PBE gives AuCuSnSb [P3m1] a formation energy of -0.08 eV/atom.

As measured, unstrained Sb2Te3 (rhombohedral, R-3m) has a highest zone-centre phonon of 165 cm⁻¹ (Raman spectroscopy). PBEsol+D3(BJ) gives Sb2Te3 (antimony telluride) [R-3m] (+2% isotropic strain within the (0001) plane) (remark: without LO-TO splitting) a top zone-centre optical mode of 167 cm^-1.